Formula  Symmetry  Case  Theory  Remark  Result  measured
kesterite Cu2ZnSnSe4  I-4  -  r2SCAN meta-GGA  -  formation enthalpy -0.5 eV/atom  formation enthalpy -0.5079 eV/atom (calorimetry of direct synthesis from the elements)
La2MgCu2  Cmmm  wavelength: 633, thickness: 10  r2SCAN meta-GGA  -  C* (CIE L*C*h) 10; solar absorptance of a flat surface 37 %; light transmittance τv of a layer of thickness 10 nm under daylight illumination 35 %; energy width of the hyperbolic regime 0.00 eV; difference in reflectivity between polarization directions at a wavelength of 633 nm 7 points  -
4H-PbI2  P63mc  -  DD-RSH-CAM with spin-orbit coupling  -  calculated band gap 2.6 eV  PbI2 (P63mc): band gap 2.44 eV (nanostructure, 27 nm, band-edge photoluminescence peak wavelength)
AuGaTe  R3m  -  r2SCAN meta-GGA  -  net magnetic moment μ 0.0 Bohr magnetons per atom  -
LiLaTa2O7  I-4m2  -  r2SCAN meta-GGA  -  optical permittivity ε_opt 4.05; lowest Γ-point optical vibrational wavenumber 70 cm^-1; wavenumber of the highest vibrational mode at the Brillouin zone center with TO–LO splitting 932 cm^-1; average polar-mode frequency ⟨ω⟩ 96 cm^-1  -
Bi2HgS4  Fd-3m  -  r2SCAN+D4  -  volume per atom 27 Å^3/atom  Bi2HgS4 (C2/m): volume 25.32 Å³/atom (diffraction)
Nb5GaSb2  I4/mcm  -  a learned potential, quasi-harmonic to first order, on a structure that the potential relaxed and DFT didn't  -  direction-averaged linear CTE at 300 K (MLIP) 8.0 ×10⁻⁶ K⁻¹; mean linear thermal expansion coefficient from 300 to 1000 K predicted by a machine-learning potential 8.4 ×10⁻⁶ K⁻¹; Grüneisen parameter γ at 300 K (MLIP) 1.92; thermal pressure coefficient at 300 K from a machine-learning potential 4.14 MPa/K; a-axis CTE at 300 K (MLIP) 6.4 ×10⁻⁶ K⁻¹; αb (300 K, MLIP) 6.4 ×10⁻⁶ K⁻¹  -
Ba2ZnP2  Ibam  -  r2SCAN+rVV10  -  volume per atom 28 Å^3/atom  -
BaPdCuSb2  I-4m2  -  r2SCAN+rVV10  -  volume per atom 24 Å^3/atom  -
MgSbO(BO3)  Pnma  -  HSE06 hybrid DFT  -  net magnetic moment μ 0.0 Bohr magnetons per atom  -
RbTl2F3  P4/mmm  -  r2SCAN meta-GGA  -  volume per atom 19 Å^3/atom  -
WTe2  R3m  -  HSE06+D3  -  calculated minimum direct band gap 1.76 eV; crystal density 10.46 g/cm³; energy relative to competing phases 15 meV/atom  WTe2 (orthorhombic, Pmn21): density 9.43 g/cm³ (298 K)
InAlP2  Pmc21  -  HSE06 hybrid DFT  -  calculated band gap 2.2 eV  Al0.5In0.5P (alloy, F-43m): smallest direct gap 2.69 eV (film, 5 K)
Sr2CoScPO3  P4/nmm  -  r2SCAN meta-GGA  the magnetic order is undecided  net magnetic moment μ 0.1 Bohr magnetons per atom  -
ThPaC2  R-3m  -  r2SCAN, Reuss's bound at 300 K  -  bulk modulus (Reuss bound) at 300 K calculated with r²SCAN 154.6 GPa  -
LiYCu2P2  P-3m1  -  phonons alone in PBEsol, at 300 K  -  electron MFP at 300 K 24.1 nm  -